Simulation summary

## bismuth tantalate (Pmn2₁, no. 31)
rSCAN results
remark: doubtful: it includes the strain energy of another functional's geometry
formation energy: -2.27 eV atom⁻¹

## MoTiSi₄ (Cmme, no. 67)
DFT-PBE results
remark: doubtful
DOS within ~0.4 eV of EF: 0.354 states/eV per atom

## Co₂GdSi₂ (I4/mmm, no. 139), uniaxial strain ε = +1.2% along [001]
DFT-PBE results
lattice parameter a: 3.882 Å
c-axis length: 9.927 Å
ρ: 7.354 g/cm³
mean distance to the closest neighbouring atom: 2.430 Å
d_min(Gd–first shell): 3.031 Å
longest Gd bond length in the first coordination shell: 3.151 Å
lab value: unstrained Co2GdSi2 (tetragonal ThCr2Si2 type, I4/mmm): a = 3.911, c = 9.803 Å (powder X-ray diffraction)

## tausonite (strontium titanate), external pressure of 3 GPa
GW (G₀W₀@PBE) results
theoretical Eg^dir: 3.703 eV
lab value: SrTiO3 (cubic perovskite, Pm-3m) at ambient pressure: smallest direct gap 3.77 eV (single crystal, 300 K, spectroscopic ellipsometry)

## GaIn₃NAs₃ (Pmm2, no. 25)
DFT-r2SCAN results
remark: without LO-TO splitting
highest Γ-point phonon frequency: 404 cm^-1

## Al₂PAs (P3m1, no. 156)
revPBE+D3(BJ) results
conduction-band effective mass: 0.32 m₀

## Bi2SbS3 (P-3m1)
rSCAN results
remark: doubtful
DOS(EF): 0.500 states/eV per atom

## In3GaN3As (Pm), -3.6% uniaxial strain along [100]
DFT-r2SCAN results
theoretical bandgap: 0.00 eV

## Zr₂PbBaO₆ (Fm-3m, no. 225)
DFT-PBEsol results
bulk modulus K: 166 GPa

## MoWS₄ (P-6m2, no. 187), uniaxial strain ε = +1% along [11-20]
GFN1-xTB (tight binding) results
remark: doubtful: it relaxed to a cell whose proportions differ from the given one's by over 8%
strain energy: 0.862 meV/atom
uniaxial stress (+ tensile, − compressive): 1.594 GPa

## GeSnO₄ (Cmmm, no. 65)
DFT-PBE results
remark: doubtful
static dielectric constant ε0: 14.6

## Cr₅Sr₂Ba₃O₁₄ (P-3m1, no. 164)
DFT-r2SCAN results
magnetic moment per atom: 0.00 μB per atom

## carbon, sheet, -2.4% equibiaxial in-plane strain
DFT (LDA) results
workfunction: 4.39 eV

## Al₂Ga₂InSb₅ (R3m, no. 160), (0001) in-plane biaxial strain of -2%
DFT-PBE results
atomic volume: 30.4 Å³/atom

## TaTiN₂ (P-6m2, no. 187)
PET-MAD-S 1.6 (machine-learned potential) results
atomic volume: 10.0 Å³/atom

## η-AuSn4 (Ccce)
DFT-PBE results
atomic volume: 26.7 Å³/atom
lab value: AuSn4 (Aea2): volume 24.84 Å³/atom (diffraction)